Simulation summary

According to GGA-PBEsol, substitutional Se on the Cl site (SeCl) in vacancy-ordered double perovskite Cs2WCl6 (substituted fraction x = 1/24) has an a-axis length of 10.16 angstrom, a mean separation between the doped site and its nearest neighbour (NN) of 2.295 angstrom and a change in average atomic volume of 0.767 %.
According to DFT-LDA, a (010) slab of Nb1 O5 V1 (Cm) (7.5 Å thick) has a calculated direct band gap of 1.997 eV.
At the HSE06@PBE level, a (100) slab of Ca1 H4 Mg1 (P21/m) (11.5 Å thick) shows an ionization potential of 6.48 eV.
At the GGA-PBEsol level, a (11-20) slab of Ge3 Si1 Sn2 (P3m1) (4.2 Å slab, dangling bonds saturated with H) shows an ionization potential of 4.94 eV.
At the GGA-PBEsol level, Al4P3As (Amm2) shows a theoretical density of 2.719 g/cm3, a mean nearest-neighbour distance of 2.379 angstrom, an a-axis length of 3.906 angstrom, a unit cell dimension b of 7.811 angstrom, a unit-cell parameter c of 11.04 angstrom and an avg. distance from Al to its 4 NNs of 2.392 angstrom.
According to PW91, the (010) surface of CoAuSi2 (Pmn21) (5.5 Å film) has an electronic DOS in a window of about ±0.2 eV centered on the Fermi energy of 0.794 states/eV per atom.
According to r2SCAN meta-GGA, a (100) slab of Ni2 Si2 Y1 (I4/mmm) (7.8 Å thick) has an electronic DOS in a window of about ±0.2 eV centered on the Fermi energy of 0.592 states/eV per atom.
At the vdW-DF-C09 level, a substitutional Pt atom (PtNi) in hcp Ni (4.17% Pt doping) shows an electronic DOS in a window of about ±0.4 eV centered on the Fermi energy of 1.663 states/eV per atom, a spin polarisation near the Fermi level of -64.83 %, a net magnetic moment of the simulation cell (spin only) of 14.49 Bohr magnetons and a maximum spin magnetic moment on a single atom of 0.642 Bohr magnetons.
According to GGA-PBEsol, zinc blende BSb has a mean atomic volume of 17.8 A^3/atom.
At the GGA-PBEsol level, B substituting for Ge (site 3 of 5) in SiGe5N8 (Pm) (1 in 10) shows an a-axis length of 7.903 angstrom, a unit cell dimension b of 3.008 angstrom, a unit-cell parameter c of 7.879 angstrom, an average distance from the dopant site to its 4 nearest neighbors of 1.605 angstrom and a change in average atomic volume of -3.817 %.
At the GGA-PBE level, a (11-20) slab of 2H-CuAlO2 (P63/mmc) (5.8 Å thick) shows an E_surf of 1.16 J m-2.
As measured, Na2SO4 (Fddd) has a = 5.86 Å (oF56, on the paper's own axes) and a density of 2.663 g/cm³ (thenardite, at STP). According to GGA-PBE, thenardite (Na2SO4) (Fddd) has an a-axis length of 5.942 angstrom, a unit cell dimension b of 9.971 angstrom, a unit-cell parameter c of 12.48 angstrom, a theoretical density of 2.553 g/cm3, a mean nearest-neighbour distance of 1.749 angstrom and a shortest interatomic distance of 1.502 angstrom.
At the GGA-PBE level, a (0001) slab of Al1 Ga1 O3 (R-3) (4.4 Å thick) shows an ionization potential of 5.94 eV.
Experiment gives ZnSnP2 (chalcopyrite, I-42d) an electron affinity of 4.25 eV. According to GGA-PBEsol, the (110) surface of chalcopyrite ZnSnP2 (I-42d) (6.0 Å film) has an electron affinity of 5.09 eV.
As measured, LiTaO3 (R3c) has a smallest direct gap of 4.9 eV (298 K). At the GGA-PBE level, ferroelectric LiTaO3 (R3c) shows a calculated direct band gap of 3.818 eV.
According to PBE+D3(BJ), a two-dimensional (2D) nanosheet of ordered In0.5Ga0.5Se (P-3m1) (1L nanosheet) has a m_e* of 0.16 m₀.
At the PBEsol+D3 level, a neutral Ga-on-P antisite (GaP) (site 3 of 4) in Al2 Ga3 In1 P6 (R3) (24-atom supercell) shows a maximum spin magnetic moment on a single atom of 0.000 Bohr magnetons.
At the r2SCAN meta-GGA level, Ag1 Au2 (P-3m1) shows an electronic DOS in a window of about ±0.2 eV centered on the Fermi energy of 0.258 states/eV per atom and an average Fermi velocity of 13.67 10⁵ m/s.
At the GGA-PBE level, the neutral In vacancy (VIn) (site 1 of 2) in Al1 Ga1 In2 S6 (R3) (30-atom supercell, elemental reference states) (remark: doubtful: it includes the strain energy of another functional's geometry) shows an energy of formation of 3.30 eV.
According to PET-OMAD-S (machine-learned potential), ordered InP0.5Sb0.5 (P3m1) has a ΔE_f of -0.08 eV per atom.
According to HSEsol, Bi2MnAlO6 (R3) has a calculated energy gap of 0.00 eV.
At the SevenNet-0 (machine-learned potential) level, Li1 Na3 O12 Ta4 (R32) shows a bulk modulus K of 130 GPa.
According to GGA-PBEsol, a two-dimensional (2D) nanosheet of S2 Se1 Sn1 Te1 Zr1 (remark: doubtful) has a work function φ of 5.81 eV.
According to GGA-PBE, cubic perovskite CaZrO3 has a largest normal-mode wavenumber at the simulation cell's Brillouin-zone center of 858.7 cm-1.
Measurements on Hf1 O2 (phase not stated) find a band gap of 6.0 eV. According to PBE0@PBE, Hf1 O2 (C2/m) has a calculated energy gap of 7.53 eV.
According to rev-vdW-DF2, a neutral Se vacancy (site 4 of 4) in W3MoSe4Te4 (P3m1) (36-atom cell) has a mean outward NN displacement Δr around the defect of -0.043 angstrom and a max. displacement of host atoms of 0.045 angstrom.
According to GGA-PBEsol, a (11-20) slab of C1 In2 Te1 (R3m) (8.0 Å thick) (remark: doubtful: it includes the strain energy of another functional's geometry) has an E_surf of 0.54 J m-2.
As measured, W0.5Mo0.5S2 (R3m) has an optical gap of 1.87 eV (nanostructure, 1 layer, 295 K, reflectance contrast). At the PBE+D3(BJ) level, substitutional vanadium on the Mo site in ordered W0.5Mo0.5S2 (R3m) (substituted fraction x = 1/4) shows a calculated maximum bandgap in the neighbourhood of the Fermi energy of 0.696 eV and a calculated energy gap between occupied and unoccupied states of 0.000 eV.
At the GGA-PBE level, Al1 Co3 Fe2 (P-3m1) (remark: doubtful: it includes the strain energy of another functional's geometry) shows an enthalpy of mixing ΔH_mix from the Pm-3m end members CoFe and CoAl of -12.60 meV per atom.
According to MACE-MPA-0 (machine-learned potential), RbFe2Bi2 (I4/mmm) (remark: without LO-TO splitting) has a top zone-centre optical mode of 180 cm-1.
At the r2SCAN meta-GGA level, the neutral N vacancy (VN) (site 5 of 6) in Al6 N8 Si1 Zn1 (Pm) (32-atom supercell) shows a net magnetic moment of the simulation cell (spin only) of 1 Bohr magnetons and a maximum spin magnetic moment on a single atom of 0.079 Bohr magnetons.
According to r2SCAN meta-GGA, the (100) surface of BaSi (Cmcm) (9.9 Å film) has an E_surf of 0.84 J m-2.